Calculated properties

According to TASK, Ca5Mo2N7 (P-1) has a calculated energy difference ΔEg between the smallest direct and fundamental band gaps in TASK of 0.01 eV.
At the hybrid DFT (HSE06) level, LiScW2O8 (C2/c) shows a calculated band gap Eg of 4.92 eV.
At the r2SCAN+rVV10 level, Na3Se2S (P-62m) shows a net spin moment of 0.00 μB per atom.
According to r2SCAN+rVV10, BaAlGeF (P4/nmm) (remark: only rough, in a semimetal) has a principal plasma energy ratio ħω_p,mid/ħω_p,max of 1.
According to Boltzmann equation in the hybrid HSE06, CuV2O6 (P-1) has a fraction of the lattice thermal conductivity due to wave-like tunneling at 300 K with the HSE06 hybrid functional of 10.2 % and a mean fractional phonon linewidth ⟨Γ/ω⟩ at T = 300 K from HSE06 of 3.2 %.
At the HSE06+D3 level, As2Se3 (P21/c) shows a formation enthalpy of -0.12 eV atom⁻¹. In experiments on it, the formation enthalpy is -85.9 kJ/mol (at 298 K, by fluorine combustion calorimetry).
According to DFT (r2SCAN), MgGe2O5 (Cmcm) has a calculated lowest direct bandgap of 3.41 eV.
According to DFT (r2SCAN), Sc3Sb2Se (P-3m1) has a volume of 23.7 Å^3/atom.
According to r2SCAN+rVV10, a (112)-oriented SmAsTe surface (Pnma) has a surface energy of 0.95 J/m2.
According to DFT (r2SCAN), the (100) surface of GaCrO3 (C2/c) has a surface energy of 1.26 J/m2.
At the r2SCAN+U+rVV10 level, MgMnCl4 (R-3m) shows a bulk modulus B0 of 24 GPa.
According to DFT (r2SCAN), a (010)-oriented BaMgF4 surface (Cmc21) has a surface energy of 0.37 J/m2.
At the r2SCAN+rVV10 level, La4Sb3S (R-3m) shows a formation enthalpy of -1.73 eV atom⁻¹.
At the DFT (r2SCAN) level, a (14-50)-oriented La6TcO12 surface (R-3) shows a surface energy of 0.80 J/m2.
According to hybrid DFT (HSE06), CsNO2 (P3121) has a calculated lowest direct bandgap of 4.39 eV.
At the Boltzmann equation in r2SCAN+rVV10 level, Ca2MnAs2 (Ibam) (remark: without scattering by spins) shows an anisotropy factor κ_lat(max)/κ_lat(min) at T = 300 K from the BTE with the r2SCAN meta-GGA of 1.75, a lowest principal lattice thermal conductivity at 300 K from the phonon Boltzmann equation with r2SCAN force constants of 2.61 W/m·K and a mean phonon thermal conductivity κph at 300 K calculated using r2SCAN with van der Waals corrections of 3.57 W/m·K.
At the DFT (r2SCAN) level, a (211)-oriented K3Ag9Sb4S12 surface (I-4) shows a surface energy of 0.27 J/m2.
At the G₀W₀@r2SCAN level, Co5Ga (C2/m) shows a G0W0 electron lifetime at 2 eV of 2.6 fs, a G0W0 electron inelastic scattering length at 2 eV of 1.79 nm, a G0W0 electron inelastic scattering length at 5 eV of 1.4 nm, a quasihole lifetime at 2 eV from one-shot GW of 3.8 fs and an inelastic mean free path (IMFP) of 2 eV holes from G₀W₀ of 0.6 nm.
At the r2SCAN+rVV10 level, Ba4SiAs4 (P-43n) shows a density of 4.92 g/cc, an E_hull (compound itself excluded from the hull) of -31 meV atom⁻¹ and an energy of cohesion of 4.12 eV atom⁻¹.
At the DFT (r2SCAN) level, a (001)-oriented Hf2ZrN4 surface (Cmcm) shows an ionization potential (IP) of 5.45 eV.
At the G₀W₀@PBEsol level, ZrRhCu2 (I4/mmm) (start: PBEsol) shows an excited-electron lifetime at 2 eV from one-shot GW on top of PBEsol of 12.01 fs, an electron inelastic mean free path at 2 eV (G0W0 on top of PBEsol) of 3.0 nm, a hole lifetime at 2 eV (G0W0 on PBEsol) of 14.6 fs, a hole inelastic mean free path at 2 eV (G0W0 on top of PBEsol) of 3.4 nm and an electron inelastic mean free path at 5 eV (G0W0 on top of PBEsol) of 1.1 nm.
At the r2SCAN+rVV10 level, TlSr4O5 (I4/m) shows a density of 6.27 g/cc, an E_hull (compound itself excluded from the hull) of 39 meV atom⁻¹, an energy of cohesion of 5.01 eV atom⁻¹ and a density of states at the Fermi level of 0.12 per eV per atom.
According to r2SCAN+rVV10, a (001)-oriented Ag2HgSiSe4 surface (I-42m) has an ionization potential (IP) of 5.14 eV.
According to DFT (r2SCAN), AgGaSnSe4 (I-4) has a net spin moment of 0.00 μB per atom.